Calculated properties

| formula | symmetry | system | theory | result | experimental value |
|---|---|---|---|---|---|
| Hf2PdSi2 | C2/m | As substituting for Si (next to 5 Hf, 3 Pd and 1 Si), 1 in 12 | HSE06 hybrid DFT | DOS near EF (about ±0.4 eV) 0.329 states/eV per atom | - |
| cubic Co4N | Pm-3m, cubic | - | r2SCAN+rVV10 | DOS near EF (about ±0.4 eV) 0.865 states/eV per atom; electron spin polarization in an energy window around EF -78.37 %; largest atomic spin magnetic moment 2.107 μ_B | Co4N (Pm-3m): ordered moment = 1.75 μB (film, for Co, 17 K, polarised neutron reflectivity at 0.5 T) |
| tetragonal Ir2Rh9Pt | P4/mmm, tetragonal | - | BLYP | DOS near EF (about ±0.4 eV) 1.341 states/eV per atom | - |
| Mn12Ge5 | R32 | neutral Ge vacancy (11-fold site), 34-atom cell | r2SCAN+rVV10 | DOS near EF (about ±0.4 eV) 0.653 states/eV per atom; electron spin polarization in an energy window around EF -46.75 %; net μ_spin per cell 85.5 μ_B; largest atomic spin magnetic moment 3.906 μ_B | - |
| monoclinic Pb2HgSnTe2Se2 | P2/m, monoclinic | - | DFT-LDA | DOS near EF (about ±0.4 eV) 0.274 states/eV per atom | - |
| ZrAuGa2 | P4/mmm | - | r2SCAN+SOC | DOS near EF (about ±0.4 eV) 0.363 states/eV per atom | - |
| cubic RhCoAl2 | Fm-3m, cubic | Ga dopant on a Co site (Ga_Co), 1 out of 8 | HISS | DOS near EF (about ±0.4 eV) 0.285 states/eV per atom | - |
| orthorhombic FeCoSi | Pnma, orthorhombic | - | SCAN+rVV10 | DOS near EF (about ±0.4 eV) 0.679 states/eV per atom; electron spin polarization in an energy window around EF -47.55 %; largest atomic spin magnetic moment 2.266 μ_B | - |
| cubic NbCo5 | F-43m, cubic | neutral Co vacancy (V_Co) (16-fold site), 24-atom supercell | r2SCAN meta-GGA | DOS near EF (about ±0.4 eV) 1.042 states/eV per atom; electron spin polarization in an energy window around EF -58.80 %; net μ_spin per cell 25.5 μ_B; largest atomic spin magnetic moment 1.715 μ_B | - |
| tetragonal ordered CaIrGe0.5Si0.5 | P4mm, tetragonal | neutral Ge vacancy (V_Ge), 24-atom supercell | r2SCAN+SOC | DOS near EF (about ±0.4 eV) 0.476 states/eV per atom | - |
| orthorhombic ordered Ga0.8Al0.2Sb | F222, orthorhombic | Ge dopant on a Sb site (Ge_Sb) (site 3 of 3), 1 out of 15 | DFT (PBEsol) | DOS near EF (about ±0.4 eV) 0.391 states/eV per atom | - |
| monoclinic La6As2S | C2/m, monoclinic | - | HSE06 hybrid DFT | DOS near EF (about ±0.4 eV) 0.763 states/eV per atom | - |
| hexagonal Rh2Al5 | P63/mmc, hexagonal | Mg dopant on a Rh site (Mg_Rh) (12-fold site), 1 out of 8 | HSE06 hybrid DFT | DOS near EF (about ±0.4 eV) 0.207 states/eV per atom | - |
| cubic Au3Cu | Pm-3m, cubic | Sn dopant on an Au site (Sn_Au), 1 out of 24 | r2SCAN meta-GGA | DOS near EF (about ±0.4 eV) 0.292 states/eV per atom | - |
| hexagonal Sr2Lu2CP2 | P-6m2, hexagonal | neutral C vacancy (V_C), -0.75% biaxial strain in the (0001) plane of the ordered structure, 28-atom supercell | r2SCAN+rVV10 | DOS near EF (about ±0.4 eV) 0.328 states/eV per atom | - |
| orthorhombic V6MnRu | Amm2, orthorhombic | neutral vanadium on the Mn site, 32-atom supercell | HSE03 | DOS near EF (about ±0.4 eV) 0.797 states/eV per atom | - |